| Crystal | Symmetry | Method | Result | measured |
|---|---|---|---|---|
| monoclinic Dy2 O5 V1 | P2$_{1}$/c, no. 14 | HSE06, on the structure from r²SCAN+U | ε$_{inf}$ 3.97 | - |
| rosiaite-type strontium metaantimonate | - | HSE | theoretical band-gap energy 4.88 eV | band gap 5.0 eV (powder, optical) |
| orthorhombic Ga4 Mg7 Sr3(012) surface | Immm, no. 71 | r²SCAN | electron work function 3.25 eV | - |
| tetragonal Al2 Si1 Te1 | I-42d, no. 122 | r²SCAN+rVV10 | modulus of elasticity in shear 33 GPa; Young's modulus of elasticity 83 GPa | - |